Simulation summary

PET-OMat-S (machine-learned potential) gives WIr2Ga in P4/mmm (remark: without LO-TO splitting) a highest phonon wavenumber at q = 0 (without LO–TO splitting) of 228 cm⁻¹. PET-OMAD-S (machine-learned potential) predicts that Ir3S8 in R-3, no. 148 has an atomic volume of 16 Å³/atom. r2SCAN gives GaBP2 in P3m1, no. 156 (-1% uniaxial deformation along [1-100]) (remark: without LO-TO splitting) a highest phonon wavenumber at q = 0 (without LO–TO splitting) of 715 cm⁻¹. HISS predicts that arsenic(III) oxide in Fdd2, no. 43 has a calculated lowest direct band-gap energy E_dir of 5.646 eV. In experiments on As2O3 (monoclinic, P21/c), the band gap is 4.0 eV. r2SCAN predicts that Zr2VCr in R-3m (remark: doubtful) has an atomic volume of 19 Å³/atom. GFN1-xTB (tight binding) gives GeSi3C4 in P-4m2, no. 115 (+1.5% uniaxial deformation along [001]) a strain energy per atom of 1.915 meV per atom and an axial stress under uniaxial loading (tensile positive) of 3.582 GPa. HSE06 predicts that HfZr2CN2 in I4mm has a N(E) within ~0.2 eV of EF of 0.202 states/eV per atom. MACE-MPA-0 (machine-learned potential) gives Cd3Ir2Fe in P4/mmm, no. 123 (remark: not the ground state) an atomic volume of 17 Å³/atom. LDA predicts that YRh2NiB in P4/mmm (-1% uniaxial strain along [100]) has a N(E) within ~0.2 eV of EF of 0.071 states/eV per atom. MACE-MPA-0 (machine-learned potential) gives Ba3Lu4O9 in R3 (+1.2% biaxial strain in the (10-10) plane) an atomic volume of 17 Å³/atom. Measurements on unstrained Ba3Lu4O9 (R3) find a volume of 16.24 Å³/atom (diffraction). HSE06+BSE predicts that SnCaP2O8 in C2/m, no. 12 has an EB of the lowest-lying direct exciton of 0.980 eV and a n at 589 nm including e–h interaction of 1.736. r2SCAN gives Au2AgSF2 in Immm, no. 71 (remark: doubtful: the cell and its end members may not have kept one structure) a ΔE_mix vs. Immm Ag3SF2 and Immm Au3SF2 of 51.03 meV per atom.